Simulation summary

Task: estimate the SCAN result for ordered AlP0.5As0.5 (space group R3m, No. 160) (+0.75% equibiaxial strain in (0001)).
Answer: total energy per atom referenced to zero strain 1.408 meV per atom and average in-plane stress (σ_xx + σ_yy)/2 (tensile > 0) 1.383 GPa

Task: estimate the r2SCAN result for Ti4AlC2Se (space group P-6m2) (on the lattice of Ti4GaC2Se).
Answer: near-Fermi-level density of states (DOS, window half-width ≈ 0.2 eV) 0.248 states/eV per atom

Q: What does MACE-MPA-0 (machine-learned potential) give for Zr6Ga2FeN3 (space group C2/m)?
A: The arithmetic mean of the Voigt and Reuss shear moduli is 52.47 GPa, the Hill-averaged Young's modulus is 135.0 GPa, the ν_VRH is 0.286, the polycrystalline longitudinal sound velocity is 5.061 km/s, the transverse elastic wave velocity in the polycrystal is 2.770 km/s and the Debye characteristic temperature from elastic data is 365.8 K.

Task: estimate the r2SCAN+SOC result for Ta4V2C3 (space group P3m1, No. 156).
Answer: formation energy from the elements -0.65 eV/atom

Q: What does r2SCAN give for Zn2Ge2P2SbAs (space group P1)?
A: The atomic volume is 22.5 Å³/atom.

Q: What does vdW-DF-cx give for spinel CdIn2O4 (space group Fd-3m, No. 227)?
A: The atomic volume is 14.3 Å³/atom.
When CdIn2O4 (Fd-3m) is measured, the volume is 13.75 Å³/atom (diffraction).

Q: What does MACE-MPA-0 (machine-learned potential) give for AuInGeO4 (space group I-4, No. 82) (with the lattice vectors of AgInGeO4)?
A: The lowest optical phonon frequency at Γ (imaginary shown as negative) is -76.22 1/cm.

Task: estimate the HSE06 result for Rb2BeO2 (space group Ibam, No. 72).
Answer: formation energy from the elements -1.71 eV/atom

Q: What does rSCAN give for PtGaAgZn (space group P4mm)?
A: The near-Fermi-level density of states (DOS, window half-width ≈ 0.2 eV) is 0.313 states/eV per atom.

Task: estimate the MN15-L result for Ba2HfMnO6 (space group Fm-3m, No. 225) (remark: not the ground state).
Answer: calculated energy band gap 1.70 eV

Q: What does rigid-ion Morse (force field) give for ordered Sn0.5Ge0.5O2 (space group I-4m2, No. 119) ((001) in-plane biaxial strain of +2%, no out-of-plane cell relaxation)?
A: The total energy per atom referenced to zero strain is 13.74 meV per atom and the average in-plane stress (σ_xx + σ_yy)/2 (tensile > 0) is 8.866 GPa.

Task: estimate the vdW-DF3-opt2 result for Na2SrOsO6 (space group Fm-3m).
Answer: atomic volume 15.2 Å³/atom

Q: What does HSE06 give for Nb4Ni (space group Fmmm, No. 69)?
A: The atomic volume is 16.3 Å³/atom.

Task: estimate the PET-OMat-S (machine-learned potential) result for Cu2CdSnS2Te2 (space group Fmm2, No. 42) (under 1 GPa pressure).
Answer: lowest optical phonon frequency at Γ (imaginary shown as negative) 42.55 1/cm

Task: estimate the PBEsol result for Pd2Co5NiGe4 (space group Fmm2, No. 42).
Answer: total magnetic moment per atom 0.33 μB per atom

Q: What does LDA give for tetrarooseveltite (BiAsO4)?
A: The formation energy from the elements is -1.46 eV/atom.
In experiments on BiAsO4 (phase not stated), the formation enthalpy is -1.3736 eV/atom (298.15 K).